DFT results

With LDA (VWN), we obtain for SnNaTeSe (R3m, rhombohedral) (8 GPa) a N(E) within ~0.2 eV of E_F of 0.332 states/eV per atom and an average band velocity magnitude at E_F of 5.766 10⁵ m/s.

Calculations on CoZnTe2 (P-3m1, trigonal) (ε_[11-20] = +1.5%, uniaxial) with AM05 yield a N(E) within ~0.2 eV of E_F of 0.686 states/eV per atom, an average band velocity magnitude at E_F of 4.473 10⁵ m/s, a strain energy per atom of 0.931 meV atom⁻¹ and a σ_uniaxial (tensile > 0) of 1.112 GPa.

Calculations on WNbIrPt (Pmm2, orthorhombic) with revPBE yield a N(E) within ~0.2 eV of E_F of 0.694 states/eV per atom and an average band velocity magnitude at E_F of 4.403 10⁵ m/s.

With PW91, we obtain for ZrCuSi2 (P4/nmm, tetragonal) a N(E) within ~0.2 eV of E_F of 0.390 states/eV per atom.

Calculations on HfVTiN3 (P3m1, trigonal) with GGA-PBE yield a N(E) within ~0.2 eV of E_F of 0.481 states/eV per atom.

Calculations on CaHgI3 (R3c) with r²SCAN yield a N(E) within ~0.2 eV of E_F of 0.495 states/eV per atom.

With LDA, we obtain for Sc4CdPb (P-6m2, hexagonal) (ε_[1-100] = +2%, uniaxial) a N(E) within ~0.2 eV of E_F of 1.403 states/eV per atom.

With PBE+rVV10L, we obtain for MoTaS2Te2 (P-6m2, hexagonal) a N(E) within ~0.2 eV of E_F of 0.587 states/eV per atom.

Calculations on CuSn3O4 (P4mm, tetragonal) with r²SCAN+rVV10 yield a N(E) within ~0.2 eV of E_F of 0.196 states/eV per atom.

Calculations on TiCoSi (P-62m, hexagonal) (-3% (0001) biaxial strain) with SCAN yield a N(E) within ~0.2 eV of E_F of 0.521 states/eV per atom.

Calculations on Al3NPSb (Cm, monoclinic) (ε_[100] = +1.5%, uniaxial) with r²SCAN yield a N(E) within ~0.2 eV of E_F of 0.143 states/eV per atom, a strain energy per atom of 2.102 meV atom⁻¹ and a σ_uniaxial (tensile > 0) of 2.324 GPa.

Calculations on Fe4C (P-43m, cubic) with GGA-PBE (remark: doubtful) yield a N(E) within ~0.2 eV of E_F of 0.981 states/eV per atom.

With GGA-PBE, we obtain for LaRu3Si2 (P6/mmm, hexagonal) ((0001) in-plane biaxial strain of +4.5%, no out-of-plane cell relaxation) a N(E) within ~0.2 eV of E_F of 0.896 states/eV per atom, a strain energy per atom of 66.31 meV atom⁻¹ and a direction-averaged in-plane stress σ_ip (positive for tension) of 12.31 GPa.

With GGA-PBEsol, we obtain for Ni2PI (Cm) a N(E) within ~0.2 eV of E_F of 0.663 states/eV per atom.

With r²SCAN, we obtain for SrFeO2 (P4/mmm) (+2.4% biaxial strain in the (001) plane) a N(E) within ~0.2 eV of E_F of 0.268 states/eV per atom, an average band velocity magnitude at E_F of 3.495 10⁵ m/s, a spin polarization ratio near the Fermi energy of -61.04 % and a largest local spin magnetic moment μ_spin of 3.363 μ_B. Measurements on unstrained SrFeO2 (P4/mmm) find an ordered moment of 3.6 μB (for Fe, 10 K, neutron powder diffraction).

Calculations on Fe2RuPd2Ni3 (Pmm2) with PW91 yield a N(E) within ~0.2 eV of E_F of 0.949 states/eV per atom, a spin polarization ratio near the Fermi energy of -16.10 % and a largest local spin magnetic moment μ_spin of 3.092 μ_B.

Calculations on Y4PTe3 (Pm-3m, cubic) with GGA-PBE (remark: doubtful) yield a N(E) within ~0.2 eV of E_F of 0.553 states/eV per atom.

With GGA-PBEsol, we obtain for W2GeSi3 (Amm2) (+1% uniaxial strain along [100]) (remark: doubtful: the k-mesh, or the interpolation on it, may be too coarse) a N(E) within ~0.2 eV of E_F of 0.123 states/eV per atom.

With revTPSS, we obtain for TiVCSn (P3m1) a N(E) within ~0.2 eV of E_F of 0.852 states/eV per atom and an average band velocity magnitude at E_F of 1.854 10⁵ m/s.

With r²SCAN+rVV10, we obtain for Nb (Im-3m, cubic) a N(E) within ~0.2 eV of E_F of 1.457 states/eV per atom and an average band velocity magnitude at E_F of 5.809 10⁵ m/s.

Calculations on RuB4 (Pnnm, orthorhombic) with GGA-PBEsol yield a N(E) within ~0.2 eV of E_F of 0.244 states/eV per atom.

Calculations on RuFe5Pt2 (Cmmm, orthorhombic) with WC yield a N(E) within ~0.2 eV of E_F of 1.345 states/eV per atom, a spin polarization ratio near the Fermi energy of -9.07 % and a largest local spin magnetic moment μ_spin of 2.754 μ_B.

Calculations on Mn2GaSi (Pmn21) (spins alternating (100) planes) with GGA-PBEsol yield a N(E) within ~0.2 eV of E_F of 0.753 states/eV per atom and a largest local spin magnetic moment μ_spin of 2.345 μ_B.

With LDA, we obtain for TiCrCSi (R3m, rhombohedral) (uniaxial ε_[0001] = -4.5%, ε_⊥ = 0) a N(E) within ~0.2 eV of E_F of 0.839 states/eV per atom and an average band velocity magnitude at E_F of 2.269 10⁵ m/s.